Simulation summary

* Zn2SnGeN4 [I-42m]: r2SCAN+rVV10 volume 12.3 Å³ per atom
* Na₂AgPS₄ [#82]: r2SCAN volume 22.2 Å³ per atom
* LaBiTeO₆ [#19]: r2SCAN volume 14.9 Å³ per atom
* CuGe₃Si [#164]: SCAN volume 19.6 Å³ per atom
* Cu6SnO3 [R-3]: r2SCAN volume 11.7 Å³ per atom
* AgCd₃Ga₅AlN₆ [#156]: r2SCAN volume 13.6 Å³ per atom
* ordered LuI₂.₅Cl₀.₅ [#22]: r2SCAN volume 54.1 Å³ per atom
* Y3ZrO6 [R-3]: r2SCAN volume 14.5 Å³ per atom
* Li2Cd [P6222]: r2SCAN volume 18.2 Å³ per atom
* Mg₃B₄O [#164]: r2SCAN volume 9.5 Å³ per atom
* LiCr(TeO₃)₂ [#143]: r2SCAN+U volume 13.8 Å³ per atom
* GaSi₄C₄N [#160]: r2SCAN volume 10.5 Å³ per atom
* LiNiSbO₄ [#26]: r2SCAN+U volume 10.6 Å³ per atom
* BaNi2F6 [P4/m]: r2SCAN+U volume 13.9 Å³ per atom
* Ca₆N₂Te₃ [#167]: r2SCAN+rVV10 volume 24.6 Å³ per atom
* CaRh2O4 [Pnma]: r2SCAN volume 10.8 Å³ per atom [experiment: volume = 10.48 Å³/atom (diffraction)]
* magnesium dititanate [#36]: r2SCAN volume 11.3 Å³ per atom [experiment: MgTi2O5 (Cmcm): volume = 11.37 Å³/atom (diffraction)]
* Cs₂AgTaTe₄ [#5]: r2SCAN+rVV10 volume 40.4 Å³ per atom
* tetragonal YOF [P4/nmm]: r2SCAN volume 13.3 Å³ per atom [experiment: YOF (R-3m): volume = 13.10 Å³/atom (diffraction)]
* PdPt₂Be₆ [#21]: r2SCAN volume 10.4 Å³ per atom
* TaNbO₅ [#2]: r2SCAN volume 12.0 Å³ per atom
* HoCuO₃ [#62]: r2SCAN+U volume 12.1 Å³ per atom
* Zr₃Cu₂AlN [#227]: PBEsol volume 15.0 Å³ per atom
* Ti₂BeB₃ [#74]: r2SCAN volume 9.1 Å³ per atom